Computed values

Within GGA-PBEsol, Zr4Al2CO (space group P-31m) is found to have a volumetric mass density of 5.676 g/cc, an average nearest-neighbor distance of 2.438 Å, a cell parameter a of 5.613 Å and a lattice parameter c of 14.37 Å. Within GGA-PBE, Ni4PdCuSn2 (space group No. 166) is found to have a volumetric mass density of 9.628 g/cc, an average nearest-neighbor distance of 2.559 Å, a cell parameter a of 4.274 Å, a lattice parameter c of 21.00 Å and an avg. NN distance at the Pd site (14 neighbors) of 2.812 Å. Pb2SnMg2S5 (space group No. 160) was studied in GGA-PBEsol, where its volumetric mass density equals 5.594 g/cc, its average nearest-neighbor distance equals 2.748 Å, its cell parameter a equals 3.937 Å, its lattice parameter c equals 49.22 Å and its avg. NN distance at the Mg site (6 neighbors) equals 2.659 Å. Sb4PO4Cl (space group No. 12) was studied in GGA-PBE, where its volumetric mass density equals 5.683 g/cc, its average nearest-neighbor distance equals 2.282 Å, its cell parameter a equals 12.23 Å, its b-axis length equals 3.763 Å, its lattice parameter c equals 8.050 Å and its angle between the a and c axes of the conventional cell equals 103.1 deg. CaZnO2 (space group No. 156) was studied in LDA, where its volumetric mass density equals 4.093 g/cc, its average nearest-neighbor distance equals 2.003 Å, its cell parameter a equals 3.461 Å, its lattice parameter c equals 5.376 Å and its avg. NN distance at the Ca site (4 neighbors) equals 2.157 Å. Within GGA-PBEsol, 9R-BaGeO3 is found to have a volumetric mass density of 6.611 g/cc, an average nearest-neighbor distance of 2.094 Å, a cell parameter a of 5.657 Å, a lattice parameter c of 21.04 Å and a shortest interatomic distance involving Ba of 2.828 Å. In experiments on BaGeO3 (hexagonal), the density is 4.73 g/cm³. Within GGA-PBEsol, GeO2 (space group No. 70) is found to have a volumetric mass density of 3.424 g/cc, a cell parameter a of 5.051 Å and a lattice parameter c of 15.65 Å. In experiments on GeO2 (tetragonal, P42/mnm), the density is 6.24 g/cm³. Ru2CoPtSi8 (space group No. 160) was studied in GGA-PBEsol, where its volumetric mass density equals 6.528 g/cc, its average nearest-neighbor distance equals 2.372 Å, its cell parameter a equals 3.802 Å, its lattice parameter c equals 41.51 Å and its avg. NN distance at the Pt site (8 neighbors) equals 2.497 Å. Within GGA-PBEsol, Ge2STe (space group P4/mmm) is found to have a volumetric mass density of 5.579 g/cc, an average nearest-neighbor distance of 2.831 Å, a cell parameter a of 4.003 Å, a lattice parameter c of 5.662 Å and an avg. NN distance at the Ge site (6 neighbors) of 2.831 Å. In2Hf2O7 (space group No. 12) (external pressure of 6 GPa) was studied in GGA-PBEsol, where its volumetric mass density equals 8.808 g/cc, its average nearest-neighbor distance equals 2.097 Å and its avg. NN distance at the Hf site (4 neighbors) equals 2.070 Å. ordered Ta0.5Nb0.5W (space group No. 12) (ordered C2/m structure with 44% unlike-atom pairs) was studied in GGA-PBE, where its volumetric mass density equals 15.68 g/cc, its average nearest-neighbor distance equals 2.785 Å, its cell parameter a equals 5.639 Å, its b-axis length equals 9.145 Å, its lattice parameter c equals 5.586 Å and its angle between the a and c axes of the conventional cell equals 109.3 deg. La4FeRu3Si4 (space group I-42m) was studied in GGA-PBEsol, where its volumetric mass density equals 6.964 g/cc, its average nearest-neighbor distance equals 2.594 Å, its cell parameter a equals 5.898 Å, its lattice parameter c equals 14.08 Å and its avg. NN distance at the Ru site (4 neighbors) equals 2.406 Å. HgCePd (space group No. 189) was studied in GGA-PBEsol, where its volumetric mass density equals 11.43 g/cc, its average nearest-neighbor distance equals 2.882 Å, its cell parameter a equals 7.656 Å, its lattice parameter c equals 3.840 Å and its avg. NN distance at the Hg site (12 neighbors) equals 3.162 Å. Experimentally, HgCePd (P-62m) has a = 7.728, c = 3.953 Å. Within GGA-PBEsol, Zr3Ti2Ge3 (space group No. 193) is found to have a volumetric mass density of 6.913 g/cc, an average nearest-neighbor distance of 2.706 Å, a cell parameter a of 7.815 Å, a lattice parameter c of 5.334 Å and an avg. NN distance at the Zr site (15 neighbors) of 3.139 Å. Within GGA-PBE, BN (space group No. 216) (under biaxial strain of -2% in the (001) plane) is found to have a volumetric mass density of 3.575 g/cc, an average nearest-neighbor distance of 1.553 Å, a shortest N–neighbor distance in the first coordination shell of 1.553 Å, a longest N bond length in the first coordination shell of 1.553 Å and an ε_⊥ (normal to the (001) plane) of 0.853 %. In experiments on unstrained BN (zincblende, F-43m), the density is 3.49 g/cm³ (ceramic, sintered compact). Within GGA-PBEsol, Li6CdTl5 (space group P3m1) is found to have a volumetric mass density of 8.083 g/cc, an average nearest-neighbor distance of 2.915 Å, a cell parameter a of 4.773 Å, a lattice parameter c of 12.25 Å and a Tl-site bond distance averaged over the first neighbor shell of 3.115 Å.